r²SCAN+rVV10 predicts that MgGaAlTe$_4$ (space group I-4, no. 82) has a highest mode slope of 6.5 cm-1/GPa, a highest mode Gruneisen parameter of 0.65, a least Gruneisen parameter of modes from 50 cm-1 of -0.2 and a bulk modulus of 32 GPa. r²SCAN gives Ti$_2$GaN MAX phase a highest mode slope of 4.4 cm-1/GPa, a highest mode Gruneisen parameter of 1.27, a least Gruneisen parameter of modes from 50 cm-1 of 1.1 and a bulk modulus of 172 GPa. Experiment gives it a bulk modulus of 189 GPa (anvil cell compression). r²SCAN gives yttrium pyrogermanate (space group P4$_3$2$_1$2, no. 96) a highest mode slope of 4.2 cm-1/GPa, a highest mode Gruneisen parameter of 0.70, a least Gruneisen parameter of modes from 50 cm-1 of -2.2 and a bulk modulus of 147 GPa. r²SCAN predicts that SrAg$_2$ (space group Imma, no. 74) has a highest mode slope of 5.6 cm-1/GPa, a highest mode Gruneisen parameter of 1.90, a least Gruneisen parameter of modes from 50 cm-1 of 0.4 and a bulk modulus of 45 GPa. r²SCAN+rVV10 gives Bi$_8$Te$_3$ (space group R-3m, no. 166) a highest mode slope of 1.5 cm-1/GPa, a highest mode Gruneisen parameter of 0.30, a least Gruneisen parameter of modes from 50 cm-1 of -0.2 and a bulk modulus of 32 GPa. r²SCAN+U gives yttrium chromate(V) (space group I4$_1$22, no. 98) a highest mode slope of 6.2 cm-1/GPa, a highest mode Gruneisen parameter of 0.94, a least Gruneisen parameter of modes from 50 cm-1 of -9.8 and a bulk modulus of 135 GPa. Experimentally, YCrO4 (zircon, I41/amd) has a bulk modulus of 136 GPa (powder, 300 K, high-pressure XRD). r²SCAN predicts that NaAlGe (space group P4/nmm, no. 129) (remark: In frozen waves, with the same functional and other k-points, the mode nearest to the one at 65 cm⁻¹ lies at 75, so that frequency is doubtful) has a highest mode slope of 6.8 cm-1/GPa, a highest mode Gruneisen parameter of 0.79, a least Gruneisen parameter of modes from 50 cm-1 of 0.79 and a bulk modulus of 41 GPa. r²SCAN predicts that Co2MnSn (space group Fm-3m) has a highest mode slope of 2.8 cm-1/GPa, a highest mode Gruneisen parameter of 1.92, a least Gruneisen parameter of modes from 50 cm-1 of 1.85 and a bulk modulus of 172 GPa. r²SCAN predicts that FeCo (space group Fd-3m) has a highest mode slope of 2.3 cm-1/GPa, a highest mode Gruneisen parameter of 1.72, a least Gruneisen parameter of modes from 50 cm-1 of 1.72 and a bulk modulus of 201 GPa. Measurements on FeCo (Pm-3m) find a bulk modulus of 188 GPa (300 K). r²SCAN+rVV10 predicts that BiSb2Te3 (space group P-3m1) has a highest mode slope of 0.0 cm-1/GPa, a highest mode Gruneisen parameter of -0.01, a least Gruneisen parameter of modes from 50 cm-1 of -0.01 and a bulk modulus of 30 GPa. r²SCAN+rVV10 gives In$_3$Se$_4$ (space group R-3m, no. 166) a highest mode slope of 2.8 cm-1/GPa, a highest mode Gruneisen parameter of 0.51, a least Gruneisen parameter of modes from 50 cm-1 of 0.32 and a bulk modulus of 36 GPa. r²SCAN+rVV10 predicts that K2P2S6 (space group Immm) has a highest mode slope of 4.2 cm-1/GPa, a highest mode Gruneisen parameter of 0.10, a least Gruneisen parameter of modes from 50 cm-1 of 0.0 and a bulk modulus of 16 GPa.